First-principles data

## 3R-MoSSe (R3m), +1.5% biaxial strain in the (0001) plane
r2SCAN+rVV10 results
calculated VBM–CBM gap: 0.71 eV
lab value: MoSSe (Janus 1H monolayer, P3m1): optical gap 1.75 eV (monolayer, 77 K, photoluminescence)

## trigonal NaLaTe₂ (P3̄m1)
evGW0@r2SCAN results
calculated VBM–CBM gap: 2.43 eV

## Sc5GaN6 (P2/m)
DFT-r2SCAN results
lowest q = 0 optical phonon frequency ν_opt (minus sign if imaginary): 92.21 cm^-1

## TaNbCu3Ru3 (P4mm), on the lattice of TaNbCu3Al3
DFT-PBEsol results
DOS within ~0.2 eV of EF: 0.785 states/eV per atom

## In2PAs (P3m1), +1.2% biaxial strain in the (0001) plane
OFR2 results
volume per atom: 27.2 Å^3/atom

## tetragonal ZrTa₂Ru₃ (P4/mmm)
DFT-r2SCAN results
calculated VBM–CBM gap: 0.00 eV

## CsCoS2 (Immm)
DFT-r2SCAN results
volume per atom: 29.4 Å^3/atom

## delafossite CuAlO2 (R-3m), +1% biaxial strain in the (10-10) plane
mBJ results
calculated minimum direct band gap: 3.244 eV